Calculated properties

U2Ir2In intermetallic (space group P4/mbm), (100)-oriented surface, slab thickness = 3.8 Å by PBEsol+SOC -> surface energy σ 1.9 J/m^2
Ba8Pt3Pd2 intermetallic (space group C2/m), neutral palladium-on-platinum antisite (site 2 of 2), 26 atoms per supercell by DFT-r2SCAN -> DOS near EF (about ±0.4 eV) 0.517 states/eV per atom
Co2Pt5Ni5 intermetallic (space group C2/m), gallium atom occupying a platinum lattice site (next to 8 Ni and 4 Pt), 1/15 substitution by DFT-HSE06 (remark: doubtful: the cells may be in different spin or electronic states, so their differences needn't come from the stated change) -> ΔE_sub -1.8 eV
TiCoGe (space group P63mc), (10-10) surface, 13.7 Å film by DFT-r2SCAN -> DOS near EF (about ±0.2 eV) 0.912 states/eV per atom
Ti3Ru intermetallic (space group Fm-3m) by DFT-r2SCAN -> volume per atom 16 Å³/atom
yttrium lutetium chloride (YLuCl6) (space group Fm-3m) by DFT-r2SCAN -> volume per atom 35 Å³/atom
ordered PbSe0.5Te0.5 (space group C2/m) by DFT-HSE06 -> calculated minimum direct band gap 0.982 eV; vs experimental value: PbSe0.5Te0.5 (alloy, Fm-3m): band gap = 0.3 eV (300 K, optical gap)
Zn8SSe7 (space group Cm), neutral Se vacancy (site 5 of 5), 32-atom cell, from the pure elements by vdW-DF2 (remark: doubtful: it includes the strain energy of another functional's geometry) -> formation energy E_f 2.2 eV
HfTi2Fe3IrRh2Ga3 (space group Cm) by DFT-HSE06 -> volume per atom 14 Å³/atom
RuCo3Ge3Si (space group R3), neutral silicon-on-ruthenium antisite, 32-atom simulation cell, with respect to the elemental phases by BEEF-vdW (remark: doubtful: it includes the strain energy of another functional's geometry) -> formation energy E_f 2.5 eV
barium molybdenum oxide (Ba3MoO6) (space group C2/m) by r²SCAN+D3(BJ) -> volume per atom 17 Å³/atom
calcium zinc aluminum silicide (CaZn2AlSi) (space group Imm2), (100)-oriented surface, slab thickness = 12.0 Å by DFT (LDA) (remark: doubtful: it includes the strain energy of another functional's geometry) -> surface energy σ 1.2 J/m^2
Y5Ag (space group P4/mmm), (101) surface, 13.6 Å film by r²SCAN+rVV10 -> workfunction 3.1 eV
W2Co intermetallic (space group I4/mcm), (101)-oriented surface, slab thickness = 7.4 Å by DFT-PBEsol -> surface energy σ 3.7 J/m^2
yttrium iron palladium silicide (YFePdSi2) (space group I-4m2), (100)-oriented surface, slab thickness = 9.9 Å by DFT-PBEsol -> DOS near EF (about ±0.2 eV) 0.789 states/eV per atom, spin polarization P close to the Fermi level -7.02 %, largest single-site spin moment (m_max) 1.674 μ_B
cesium cadmium vanadium chloride (CsCdVCl6) (space group P312) by TASK -> largest single-site spin moment (m_max) 2.064 μ_B